Computed values

* Ba₃CaSn₂O₉ (P3̄m1, trigonal): MS2 computed VBM–CBM gap 0.00 eV
* YLuNi₂In₄ (Amm2, orthorhombic): SG4 computed VBM–CBM gap 0.00 eV
* C2H6N10O2 (P-1), at 6 GPa: vdW-DF3-opt2 computed VBM–CBM gap 2.87 eV
* MgZn₃O₄ (Pm, monoclinic), +1.5% uniaxial strain along [001], other dimensions held: HSE06@PBE computed VBM–CBM gap 3.06 eV; vs observed: Mg0.25Zn0.75O (alloy, wurtzite, P63mc): band gap = 3.8 eV (film, 300 K, optical absorption)
* GeBr₄ (I4̄2m, tetragonal), at 1.5 GPa: r2SCAN+D3(BJ)-ATM computed VBM–CBM gap 3.12 eV
* NiPt₂Cu₄ (R3m, rhombohedral): PBEsol computed VBM–CBM gap 0.00 eV
* LaFeO₃ (Imma, orthorhombic): HSE06 computed VBM–CBM gap 3.67 eV
* PdS₂Br₆ (P1̄, triclinic), at 4 GPa: B1WC computed VBM–CBM gap 1.72 eV
* Sr₂IrH₅ (I4mm, tetragonal): HSE06 computed VBM–CBM gap 1.19 eV
* YSc₂InC (P4/mmm, tetragonal): HSE06 computed VBM–CBM gap 0.00 eV
* CoIn₃ (P4₂/mnm, tetragonal), +2.25% uniaxial strain along [110], other dimensions held: PBEsol computed VBM–CBM gap 0.00 eV
* LaAgSeSO8 (P3m1), +2.4% biaxial strain in the (0001) plane, other dimensions held: HSE06 computed VBM–CBM gap 4.87 eV
* Ta2IrAl3 (P63/mmc): r²SCAN computed VBM–CBM gap 0.00 eV
* Zr₂Ti₂Au (Cmmm, orthorhombic): LDA computed VBM–CBM gap 0.00 eV
* RbLiSe (P4/nmm): r2SCAN+D3(BJ) computed VBM–CBM gap 3.07 eV
* SrP₂PtO₆ (R3̄m, rhombohedral): HSE06 computed VBM–CBM gap 2.42 eV
* Co₇Ag (Fm3̄m, cubic): HSE06 computed VBM–CBM gap 0.00 eV
* RuNiPtAl (F4̄3m, cubic): r2SCAN+SOC computed VBM–CBM gap 0.00 eV
* V₂PdAg (P4/mmm, tetragonal): HSE06 computed VBM–CBM gap 0.00 eV
* Fe₈GaP₄ (I4/m, tetragonal): PBEsol computed VBM–CBM gap 0.00 eV
* ZrV₂Te₄ (C2/m, monoclinic), on the lattice of TiV2Te4: r²SCAN computed VBM–CBM gap 0.00 eV
* Sr₂Au₂PAs (P6̄m2, hexagonal), +1.2% uniaxial strain along [11-20]: PBEsol computed VBM–CBM gap 0.00 eV
* TaCo₃B₂ (P6/mmm, hexagonal): r²SCAN computed VBM–CBM gap 0.00 eV
* VRh₇ (P6̄m2, hexagonal), on the lattice of VCo7: HSE06 computed VBM–CBM gap 0.00 eV
* MnFeSn (Pnma, orthorhombic), -2.4% biaxial strain in the (001) plane: HSE06 computed VBM–CBM gap 0.00 eV
* Mg₃Zn₃Se₅Te (P3m1, trigonal): r²SCAN computed VBM–CBM gap 1.32 eV
* Ti₂TaNbNi₂Al₁₀ (I4/mmm, tetragonal): HSE06 computed VBM–CBM gap 0.00 eV
* ZnTl₃AsSe₄ (P1, triclinic), +0.5% biaxial strain in the (001) plane: HSE06 computed VBM–CBM gap 0.77 eV
* Ga₂AlAs₃ (F222, orthorhombic): HSE06 computed VBM–CBM gap 0.00 eV
* LaZrNi₂Ge₂ (P3̄m1, trigonal): HSE06 computed VBM–CBM gap 0.00 eV
* RuO4 (C2/c), at 1.5 GPa: GW (G₀W₀@r2SCAN) computed VBM–CBM gap 5.17 eV
* NiVO₄ (P2/c, monoclinic), on the lattice of FeVO4: HSE06 computed VBM–CBM gap 0.00 eV